DFT results

We ran HSE on NaTaN2 (space group I-42d) and found that its computed smallest direct gap is 3.835 eV. When CsSrI3 (space group Cmcm, No. 63) is calculated with RS-DDH, the computed smallest direct gap is 6.069 eV. As measured, unstrained LaNbO4 (monoclinic fergusonite, C2/c) has a band gap of 4.35 eV (powder, UV-vis diffuse reflectance). When fergusonite LaNbO4 (space group C2/c, No. 15) ([001] axis strained uniaxially by -0.8%) is calculated with HSE, the computed smallest direct gap is 5.411 eV. We ran r²SCAN on Hg2AgAlTe4 (space group I-42m, No. 121) and found that its computed smallest direct gap is 0.498 eV. We ran HISS on Cu3O (space group P-31m) (remark: doubtful) and found that its computed smallest direct gap is 1.328 eV. We ran MGGAC on BeCdZn2S4 (space group R3m, No. 160) (+3% biaxial strain in (0001), no Poisson relaxation) and found that its computed smallest direct gap is 2.785 eV. We ran r²SCAN+D3(BJ) on Zr2SnS5Se (space group P3m1, No. 156) and found that its computed smallest direct gap is 1.364 eV. We ran r²SCAN on Be3Hg2ZnS6 (space group P3m1, No. 156) and found that its computed smallest direct gap is 0.641 eV. When SiCN2 (space group Pmn21, No. 31) is calculated with DD-r²SCANH, the computed smallest direct gap is 4.168 eV. We ran rev-vdW-DF2 on InGa3AlN5 (space group R3m) and found that its computed smallest direct gap is 0.795 eV. When unstrained HfO2 (monoclinic, P21/c) is measured, the smallest direct gap is 5.61 eV (powder, 300 K, diffuse reflectance). When monoclinic HfO2 (shear strain of +3.38% between the [001] and [010] directions) is calculated with HSE, the computed smallest direct gap is 5.710 eV. When InAuI2 (space group C2/m, No. 12) is calculated with B1WC, the computed smallest direct gap is 1.624 eV.